Calculated properties

[HSE06] (1 0 0) InPt2Y2 surface (#127), 11.5 Å film: calculated energy gap = 0.0 eV
[r2SCAN] ordered MgSc2Sn0.5Si1.5 (#38): mean nearest-neighbour (NN) distance of silicon for a coordination number of 9 = 2.799 Å
[r2SCAN] CdNa2SiSe4 (#121), neutral Se(i) center, 32-atom cell: maximum host-atom displacement = 0.704 Å
[PET-OMat-S (machine-learned potential)] CeNi2P2 (I4/mmm), neutral Ni-on-P antisite, 25-atom cell, from the pure elements: formation energy E_f = 1.3 eV
[HSE06] MgZn3O4 (I4/mmm), neutral O vacancy (next to 2 Mg and 4 Zn), 40-atom cell: calculated widest DOS gap near the Fermi level E_F = 2.381 eV, calculated energy separation between the highest filled and lowest empty states = 2.381 eV [lab value: Mg0.25Zn0.75O (alloy, wurtzite, P63mc): band gap = 3.8 eV (film, 300 K, optical absorption)]
[rev-vdW-DF2] tin sesquiselenide (#164), free-standing 2D crystal, 1 layer: work function Φ = 5.2 eV
[HISS] CuAsSe2, (100) thin film, about 8 Å thick (on the ordered crystal's own axes): ionization potential = 5.6 eV
[MACE-MPA-0 (machine-learned potential)] InKCl3 (#148): G_Hill = 5.81 GPa, aggregate Young's modulus Y (VRH) = 15.52 GPa, elastic tensor component C11 = 29.03 GPa, elastic tensor component C12 = 15.93 GPa, elastic tensor component C13 = 11.02 GPa, elastic tensor component C33 = 16.75 GPa
[SOGGA] MnTiO3 (Pnma), (100) surface, 10.6 Å film (remark: not the ground state): CBM depth below vacuum = 3.5 eV
[vdW-DF] AlIr4, (100) thin film, about 9 Å thick ({310} on the underlying cubic axes): calculated energy gap = 0.0 eV
[HSE06] Sc2STe2 (#8), free-standing 2D crystal, 2 layers: calculated direct band gap = 0.671 eV
[r2SCAN] MnTeMoO6, N(O) center (3-fold site) in a sheet, 1 in 24 (remark: not the ground state): calculated widest DOS gap near the Fermi level E_F = 0.833 eV, calculated energy separation between the highest filled and lowest empty states = 0.502 eV
[BEEF-vdW] (1 0 0) Ga2V3 surface (#127), 6.5 Å film: work function Φ = 4.5 eV
[r2SCAN] TiNi7 (P-6m2): average DOS within approximately ±0.4 eV of the Fermi level = 1.116 states/eV per atom, spin polarisation in the vicinity of the Fermi level = -57.51 %, largest atomic spin magnetic moment = 0.699 μB
[EAM (force field)] Al3CuNi (#160) (remark: doubtful: it relaxed to a cell whose proportions differ from the given one's by over 8%): G_Hill = 33.40 GPa, aggregate Young's modulus Y (VRH) = 89.13 GPa, elastic tensor component C11 = 140.6 GPa, elastic tensor component C12 = 66.74 GPa, elastic tensor component C13 = 60.06 GPa, elastic tensor component C33 = 152.6 GPa
[PBEsol] Ta3WMo2 (P4/mmm), (101) surface, 12.1 Å film: average DOS within approximately ±0.2 eV of the Fermi level = 0.885 states/eV per atom